Computed values

Task: estimate the HSE06 result for Cs$_2$GeCl$_5$Br (space group I4mm) (uniaxial [110] strain of +0.8%) (remark: without LO-TO splitting).
Answer: ω$_{max}$(Γ) 306 1/cm

As measured, unstrained SiC (3-layer polytype, F-43m) has a highest zone-centre phonon of 795 cm⁻¹ (Raman).
Task: estimate the r²SCAN+D3(BJ)-ATM result for 8H-SiC (space group P63mc) (-3% uniaxial strain along [1-100]) (remark: without LO-TO splitting).
Answer: ω$_{max}$(Γ) 986 1/cm

Task: estimate the PET-OMat-S (machine-learned potential) result for chromium phosphide (space group Cmcm) (remark: without LO-TO splitting).
Answer: ω$_{max}$(Γ) 481 1/cm

Q: What does HSE06 give for SbTe5 (space group P2/m) (remark: without LO-TO splitting)?
A: The ω$_{max}$(Γ) is 158 1/cm.

In experiments on CuI (F-43m), the highest zone-centre phonon is 133.3 cm⁻¹ (zinc blende (gamma), single crystal, 10 K, first-order Raman scattering).
Q: What does LDA give for γ-CuI (space group F-43m) (remark: without LO-TO splitting)?
A: The ω$_{max}$(Γ) is 156 1/cm.

As measured, unstrained SiO2 (rutile (stishovite), P42/mnm) has a highest zone-centre phonon of 967 cm⁻¹ (Raman scattering).
Task: estimate the PBEsol result for silica (space group P2$_1$/c) ((100) biaxial strain, ε = -1.5%) (remark: without LO-TO splitting).
Answer: ω$_{max}$(Γ) 1196 1/cm

Q: What does PBEsol give for FeAsS (space group P21/c) (remark: without LO-TO splitting)?
A: The ω$_{max}$(Γ) is 471 1/cm.

Q: What does PBEsol give for ScSnTe (space group P4/nmm) ((001) biaxial strain, ε = +1%) (remark: without LO-TO splitting)?
A: The ω$_{max}$(Γ) is 197 1/cm.

In experiments on unstrained ZnS (F-43m), the highest zone-centre phonon is 277 cm⁻¹ (Raman scattering at room temperature).
Q: What does HISS give for 8H-zinc sulfide ((10-10) biaxial strain, ε = -1.2%) (remark: without LO-TO splitting)?
A: The ω$_{max}$(Γ) is 362 1/cm.

Q: What does PET-OMat-S (machine-learned potential) give for NiCuAl (space group Cmcm) (remark: without LO-TO splitting)?
A: The ω$_{max}$(Γ) is 330 1/cm.

Task: estimate the PET-MAD-S 1.6 (machine-learned potential) result for RhGaS (space group Pmn2$_1$) ([010] axis strained by +2%, remaining dimensions unchanged) (remark: without LO-TO splitting).
Answer: ω$_{max}$(Γ) 378 1/cm

Q: What does rev-vdW-DF2 give for Ba$_2$PdAuP$_2$ (space group P-6m2) (at p = 4 GPa) (remark: without LO-TO splitting)?
A: The ω$_{max}$(Γ) is 275 1/cm.

Q: What does r²SCAN give for Ag$_3$TiF$_7$ (space group R3m) (uniaxial [11-20] strain of +2%) (remark: without LO-TO splitting)?
A: The ω$_{max}$(Γ) is 547 1/cm.

Q: What does LDA give for 1T-niobium diselenide (space group P-3m1) (at p = 4 GPa) (remark: without LO-TO splitting)?
A: The ω$_{max}$(Γ) is 323 1/cm.

Q: What does PET-MAD-S 1.6 (machine-learned potential) give for Mg$_2$Sc$_2$Ag$_3$ (space group R-3m) (remark: without LO-TO splitting)?
A: The ω$_{max}$(Γ) is 255 1/cm.

Q: What does PET-OMAD-S (machine-learned potential) give for BaVPO6 (space group P312) (remark: without LO-TO splitting)?
A: The ω$_{max}$(Γ) is 756 1/cm.